We ran PBE on the (11-20) surface of GaAlO3 in R-3 (9.9 Å film) and found that its surface energy per unit area is 1.56 J m⁻².

We ran PBE on the (100) surface of LaNiSi in I41md (6.3 Å film) and found that its E_vac − E_F is 3.46 eV.

In the lab, the (111) surface of CaF2 (Fm-3m) shows a surface energy of 0.45 J/m² (fluorite, single crystal, (111) face, cleavage). We ran PBE on the (111) surface of CaF2 in Fm-3m (9.6 Å film) and found that its surface energy per unit area is 0.37 J m⁻².

We ran rev-vdW-DF2 on CsSrBr2Cl in Pm, monoclinic and found that its CBM effective mass is 0.37 mₑ.

When TiTaVN3 (titanium tantalum vanadium nitride) in C2, monoclinic is calculated with PBEsol, the electronic DOS in a window of about ±0.4 eV centered on the Fermi energy is 0.570 states/eV per atom.

When a (100)-oriented surface of LuNaSSe in I4_1md, tetragonal (film thickness 11.2 Å) is calculated with MACE-MPA-0 (machine-learned potential), the surface energy per unit area is 0.35 J m⁻².

When a (11-20)-oriented surface of In3Al2PAs4 in R3m, rhombohedral (film thickness 4.2 Å) is calculated with SevenNet-0 (machine-learned potential), the surface energy per unit area is 0.37 J m⁻².

When Co2AlO4 (cobalt aluminum oxide) in Imma, orthorhombic is calculated with HSEsol, the calculated max. energy gap near E_F is 3.019 eV, the calculated energy separation between the highest filled and lowest empty states is 3.019 eV and the largest local spin magnetic moment μ_spin is 2.664 μ_B.

When Y4As2S3 in P-6m2, hexagonal is calculated with PBE, the heat of formation is -1.65 eV per atom.

We ran PBE+D3(BJ) on a two-dimensional crystal of MoSSe in P6_3mc, hexagonal (4 layers thick) and found that its cleavage energy E_cl is 0.65 J m⁻².

When the (001) surface of rock-salt TiN in Fm-3m (10.6 Å film) is calculated with rev-vdW-DF2 (remark: doubtful: it includes the strain energy of another functional's geometry), the surface energy per unit area is 1.69 J m⁻².

When the (010) surface of AgTlTe in Pnma (7.3 Å film) is calculated with LDA (remark: doubtful: it includes the strain energy of another functional's geometry), the surface energy per unit area is 0.38 J m⁻².

We ran PBEsol on a (10-10)-oriented surface of ZnGeN2 in R-3m, rhombohedral (film thickness 5.1 Å) and found that its E_vac − E_F is 5.36 eV.

When GaAs (F-43m) is measured, the volume is 22.59 Å³/atom (diffraction). We ran PET-OMAD-S+D3(BJ) (machine-learned potential) on wurtzite GaAs and found that its mean atomic volume is 22.0 Å^3/atom.

We ran MACE-MPA-0 (machine-learned potential) on a (010)-oriented surface of Cu2CdSnO4 (copper cadmium tin oxide) in C2/m, monoclinic (film thickness 4.9 Å) and found that its surface energy per unit area is 0.78 J m⁻².

When a (001)-oriented surface of FeSb2 (iron antimonide) in Pnnm, orthorhombic (film thickness 6.2 Å) is calculated with PBEsol (remark: doubtful), the surface energy per unit area is 1.29 J m⁻².

When a neutral Li-on-Pt antisite (site 1 of 3) in Li4Pt3Pd3B2 (lithium platinum palladium boride) in P2_1, monoclinic (supercell size: 24 atoms, reference: pure elements) is calculated with PET-OMAD-S (machine-learned potential), the energy of formation is 0.39 eV.

We ran PBE on Pd and found that its electronic DOS in a window of about ±0.2 eV centered on the Fermi energy is 2.243 states/eV per atom and its average v_F is 2.767 10⁵ m/s.

We ran r²SCAN+D4 on K4BrCl3 in Im-3m, cubic and found that its mean atomic volume is 27.6 Å^3/atom.

When a (010)-oriented surface of LiBeBO3 in P-1, triclinic (film thickness 11.9 Å) is calculated with PET-OMat-S (machine-learned potential), the surface energy per unit area is 1.21 J m⁻².

When SiO2 (P3121) is measured, a = 4.913, c = 5.404 Å (quartz (low, below 573 C)) and the density is 2.65 g/cm³ (β-quartz (low-temperature, trigonal), 298 K). We ran PBEsol on α-quartz SiO2 and found that its cell parameter a is 4.951 Å, its unit-cell edge length c is 5.452 Å, its D_calc is 2.586 g cm⁻³, its average nearest-neighbor distance is 1.630 Å and its minimum interatomic distance is 1.630 Å.

In the lab, bulk ZnO (P63mc) shows a band gap of 3.25 eV (direct). When a (10-10)-oriented surface of ZnO (zinc oxide) (film thickness 11.4 Å) is calculated with PBEsol+D3, the calculated band gap E_g is 1.08 eV.

When a (100)-oriented surface of MnSeO3 in Pnma, orthorhombic (film thickness 12.0 Å) is calculated with PBEsol (remark: not the ground state), the E_vac − E_VBM is 5.20 eV.

When InScO3 (indium scandium oxide) in C2/m, monoclinic is calculated with PBEsol, the calculated E_g (direct) is 3.014 eV.